First-principles data

MACE-MPA-0 (machine-learned potential) run on hexagonal Cd₃BiPAs₂ in P6̄m2, #187 finished: Voigt–Reuss–Hill shear modulus = 6.40 GPa, isotropic Young's modulus in the Voigt–Reuss–Hill (VRH) scheme = 18.18 GPa, C11 = 51.29 GPa, C12 = 42.83 GPa, C13 = 16.20 GPa, C33 = 90.35 GPa
MACE-MPA-0 (machine-learned potential) run on hexagonal ZrTa₈AlC₆ in P6̄m2, #187 finished: Voigt–Reuss–Hill shear modulus = 91.36 GPa, isotropic Young's modulus in the Voigt–Reuss–Hill (VRH) scheme = 244.8 GPa, C11 = 440.7 GPa, C12 = 198.7 GPa, C13 = 158.1 GPa, C33 = 390.6 GPa
SevenNet-l3i5 (machine-learned potential) run on rhombohedral Ge₇Si₃ in R3m, #160 finished: Voigt–Reuss–Hill shear modulus = 34.03 GPa, isotropic Young's modulus in the Voigt–Reuss–Hill (VRH) scheme = 88.08 GPa, C11 = 121.0 GPa, C12 = 49.73 GPa, C13 = 45.56 GPa, C33 = 118.5 GPa
Stillinger-Weber (force field) run on orthorhombic Cd₄HgSe₅ in Imm2, #44 finished: Voigt–Reuss–Hill shear modulus = 28.41 GPa, isotropic Young's modulus in the Voigt–Reuss–Hill (VRH) scheme = 72.33 GPa
PET-OMat-S (machine-learned potential) run on hexagonal Ti₆BSnSi in P6̄, #174 finished: Voigt–Reuss–Hill shear modulus = 78.48 GPa, isotropic Young's modulus in the Voigt–Reuss–Hill (VRH) scheme = 196.3 GPa, C11 = 233.3 GPa, C12 = 81.62 GPa, C13 = 89.72 GPa, C33 = 194.9 GPa
RPBE run on YInN2 in P4/mmm finished: Voigt–Reuss–Hill shear modulus = 95.98 GPa, isotropic Young's modulus in the Voigt–Reuss–Hill (VRH) scheme = 234.8 GPa, C11 = 280.9 GPa, C12 = 55.23 GPa, C13 = 87.55 GPa, C33 = 249.5 GPa
SevenNet-l3i5 (machine-learned potential) run on trigonal In₃ScN₄ in P3m1, #156 finished: Voigt–Reuss–Hill shear modulus = 46.22 GPa, isotropic Young's modulus in the Voigt–Reuss–Hill (VRH) scheme = 123.3 GPa, C11 = 197.3 GPa, C12 = 104.3 GPa, C13 = 84.58 GPa, C33 = 176.9 GPa
MACE-MPA-0+D3(BJ) (machine-learned potential) run on SnMgS2 in I4mm finished: Voigt–Reuss–Hill shear modulus = 21.30 GPa, isotropic Young's modulus in the Voigt–Reuss–Hill (VRH) scheme = 57.09 GPa, ν_VRH = 0.340
PBE run on tetragonal Ga₂AlSb₃ in I4̄m2, #119 finished: Voigt–Reuss–Hill shear modulus = 29.05 GPa, isotropic Young's modulus in the Voigt–Reuss–Hill (VRH) scheme = 72.03 GPa, C11 = 89.80 GPa, C12 = 16.43 GPa, C13 = 32.34 GPa
GFN1-xTB (tight binding) run on trigonal Sn₆O in P3̄1c, #163 finished: Voigt–Reuss–Hill shear modulus = 64.10 GPa, isotropic Young's modulus in the Voigt–Reuss–Hill (VRH) scheme = 172.6 GPa, C11 = 285.0 GPa, C12 = 147.8 GPa, C13 = 128.5 GPa, C33 = 301.2 GPa
PET-OMAD-S+D3(BJ) (machine-learned potential) run on Al4Se3S in P3m1 finished: Voigt–Reuss–Hill shear modulus = 22.56 GPa, isotropic Young's modulus in the Voigt–Reuss–Hill (VRH) scheme = 56.55 GPa, C11 = 95.79 GPa, C12 = 30.74 GPa, C13 = 14.91 GPa, C33 = 52.24 GPa
PBE+D3(BJ) run on hexagonal LiBr in P6₃/mmc, #194 finished: Voigt–Reuss–Hill shear modulus = 21.34 GPa, isotropic Young's modulus in the Voigt–Reuss–Hill (VRH) scheme = 52.32 GPa, E − E_rocksalt = 13.15 meV per atom, ν_VRH = 0.226, longitudinal sound velocity vl (polycrystalline) = 4.063 km s⁻¹; vs observed: LiBr (Fm-3m): Poisson's ratio = 0.256 (298 K, isotropic value quoted from compiled elastic data), longitudinal speed of sound = 3.62 km/s (298 K); LiBr (NaCl structure, Fm-3m): Young's modulus = 37.67 GPa (polycrystal, 298 K, Voigt-Reuss-Hill average of single-crystal constants, from single-crystal elastic constants); LiBr (rock salt, Fm-3m): shear modulus = 14.7 GPa (300 K, Hill average of single-crystal elastic constants, ultrasonic pulse)
LDA run on NaC in I41/acd finished: Voigt–Reuss–Hill shear modulus = 17.73 GPa, isotropic Young's modulus in the Voigt–Reuss–Hill (VRH) scheme = 45.93 GPa, C11 = 57.88 GPa, C12 = 32.33 GPa, C13 = 22.68 GPa
PET-OMAD-S (machine-learned potential) run on Hf3VC2N2 in R3m finished: Voigt–Reuss–Hill shear modulus = 162.8 GPa, isotropic Young's modulus in the Voigt–Reuss–Hill (VRH) scheme = 400.6 GPa, C11 = 455.6 GPa, C12 = 132.1 GPa, C13 = 157.1 GPa, C33 = 422.2 GPa
SevenNet-0 (machine-learned potential) run on rhombohedral Ni₄N in R3̄m, #166 finished: Voigt–Reuss–Hill shear modulus = 54.46 GPa, isotropic Young's modulus in the Voigt–Reuss–Hill (VRH) scheme = 153.3 GPa, relative total energy (P4̄3m phase taken as zero) = -64.04 meV per atom, ν_VRH = 0.408, longitudinal sound velocity vl (polycrystalline) = 6.464 km s⁻¹, polycrystalline transverse sound velocity = 2.550 km s⁻¹
PBEsol+D3 run on 3R-CuAlO₂ finished: Voigt–Reuss–Hill shear modulus = 71.97 GPa, isotropic Young's modulus in the Voigt–Reuss–Hill (VRH) scheme = 190.8 GPa, C11 = 311.8 GPa, C12 = 73.89 GPa, C13 = 88.37 GPa
GFN1-xTB (tight binding) run on CuPt-ordered Ga₂PAs in R3m, #160, constrained to the Al₂PAs lattice finished: Voigt–Reuss–Hill shear modulus = 37.92 GPa, isotropic Young's modulus in the Voigt–Reuss–Hill (VRH) scheme = 100.0 GPa, C11 = 151.0 GPa, C12 = 67.27 GPa, C13 = 58.59 GPa, C33 = 158.0 GPa
PET-MAD-S 1.6+D3(BJ) (machine-learned potential) run on trigonal Bi₅SbTe₆ in P3m1, #156 finished: Voigt–Reuss–Hill shear modulus = 15.89 GPa, isotropic Young's modulus in the Voigt–Reuss–Hill (VRH) scheme = 40.63 GPa, C11 = 60.39 GPa, C12 = 19.49 GPa, C13 = 22.61 GPa, C33 = 33.95 GPa
PET-OMAD-S (machine-learned potential) run on orthorhombic HfW₂Si₆ in C222, #21 finished: Voigt–Reuss–Hill shear modulus = 124.2 GPa, isotropic Young's modulus in the Voigt–Reuss–Hill (VRH) scheme = 304.8 GPa, ν_VRH = 0.227, longitudinal sound velocity vl (polycrystalline) = 6.119 km s⁻¹, polycrystalline transverse sound velocity = 3.638 km s⁻¹, θD from elastic constants = 497.0 K
MACE-MPA-0 (machine-learned potential) run on monoclinic Pt₃PdGe₂Si₂ in Pm, #6 finished: Voigt–Reuss–Hill shear modulus = 53.54 GPa, isotropic Young's modulus in the Voigt–Reuss–Hill (VRH) scheme = 144.3 GPa
LDA run on 4H-Ge finished: Voigt–Reuss–Hill shear modulus = 53.81 GPa, isotropic Young's modulus in the Voigt–Reuss–Hill (VRH) scheme = 129.7 GPa, C11 = 149.7 GPa, C12 = 39.16 GPa, C13 = 28.11 GPa, C33 = 169.2 GPa; vs observed: Ge (Fd-3m): shear modulus = 54.5 GPa (isotropic aggregate from single-crystal data); Ge (cubic, Fd-3m): Young's modulus = 130.3 GPa (298 K)
LDA run on rhombohedral BiSb₃S₆ in R3m, #160 finished: Voigt–Reuss–Hill shear modulus = 31.44 GPa, isotropic Young's modulus in the Voigt–Reuss–Hill (VRH) scheme = 77.59 GPa, C11 = 112.8 GPa, C12 = 32.62 GPa, C13 = 29.30 GPa, C33 = 55.55 GPa
PET-OMat-S (machine-learned potential) run on tetragonal WCrO₆ in P4/mmm, #123 finished: Voigt–Reuss–Hill shear modulus = 98.56 GPa, isotropic Young's modulus in the Voigt–Reuss–Hill (VRH) scheme = 239.9 GPa, C11 = 441.5 GPa, C12 = 15.34 GPa, C13 = 0.79 GPa, C33 = 361.8 GPa
PBE run on tetragonal SnC₃ in P4̄m2, #115 finished: Voigt–Reuss–Hill shear modulus = 125.6 GPa, isotropic Young's modulus in the Voigt–Reuss–Hill (VRH) scheme = 310.8 GPa, C11 = 386.3 GPa, C12 = 46.75 GPa, C13 = 115.0 GPa
PET-MAD-S 1.6 (machine-learned potential) run on monoclinic AgAlMo₂O₈ in P2/c, #13 finished: Voigt–Reuss–Hill shear modulus = 39.21 GPa, isotropic Young's modulus in the Voigt–Reuss–Hill (VRH) scheme = 105.3 GPa, ν_VRH = 0.343, longitudinal sound velocity vl (polycrystalline) = 5.446 km s⁻¹, polycrystalline transverse sound velocity = 2.663 km s⁻¹, θD from elastic constants = 395.9 K
PET-OMAD-S (machine-learned potential) run on monoclinic W₃Mo₂Si₁₀ in C2/m, #12 finished: Voigt–Reuss–Hill shear modulus = 164.2 GPa, isotropic Young's modulus in the Voigt–Reuss–Hill (VRH) scheme = 390.4 GPa, ν_VRH = 0.189, longitudinal sound velocity vl (polycrystalline) = 7.095 km s⁻¹, polycrystalline transverse sound velocity = 4.394 km s⁻¹, θD from elastic constants = 608.3 K
PET-MAD-S 1.6 (machine-learned potential) run on PbSi3CGe3 in Cm finished: Voigt–Reuss–Hill shear modulus = 51.66 GPa, isotropic Young's modulus in the Voigt–Reuss–Hill (VRH) scheme = 129.1 GPa
PET-OMat-S (machine-learned potential) run on monoclinic TiVO₄ in Pc, #7 finished: Voigt–Reuss–Hill shear modulus = 97.45 GPa, isotropic Young's modulus in the Voigt–Reuss–Hill (VRH) scheme = 247.3 GPa, ν_VRH = 0.269, longitudinal sound velocity vl (polycrystalline) = 8.496 km s⁻¹, polycrystalline transverse sound velocity = 4.777 km s⁻¹, θD from elastic constants = 721.5 K
PET-OMAD-S (machine-learned potential) run on Pb5C4Ge in R3m finished: Voigt–Reuss–Hill shear modulus = 24.35 GPa, isotropic Young's modulus in the Voigt–Reuss–Hill (VRH) scheme = 65.65 GPa, C11 = 112.5 GPa, C12 = 51.16 GPa, C13 = 54.07 GPa, C33 = 105.4 GPa
PBEsol run on HfZn in Pm-3m finished: Voigt–Reuss–Hill shear modulus = 52.11 GPa, isotropic Young's modulus in the Voigt–Reuss–Hill (VRH) scheme = 137.7 GPa, C11 = 160.3 GPa, C12 = 112.4 GPa, C44 = 87.07 GPa, ν_VRH = 0.321
GFN1-xTB (tight binding) run on tetragonal In₄PAs₃ in I4̄2m, #121 finished: Voigt–Reuss–Hill shear modulus = 15.60 GPa, isotropic Young's modulus in the Voigt–Reuss–Hill (VRH) scheme = 42.83 GPa, C11 = 70.16 GPa, C12 = 49.09 GPa, C13 = 49.13 GPa, C33 = 69.85 GPa
GFN1-xTB (tight binding) run on monoclinic In₂PAs in Pm, #6 finished: Voigt–Reuss–Hill shear modulus = 18.77 GPa, isotropic Young's modulus in the Voigt–Reuss–Hill (VRH) scheme = 51.00 GPa, ν_VRH = 0.358, Vickers hardness (empirical model) = 2.834 GPa, longitudinal sound velocity vl (polycrystalline) = 4.079 km s⁻¹, polycrystalline transverse sound velocity = 1.916 km s⁻¹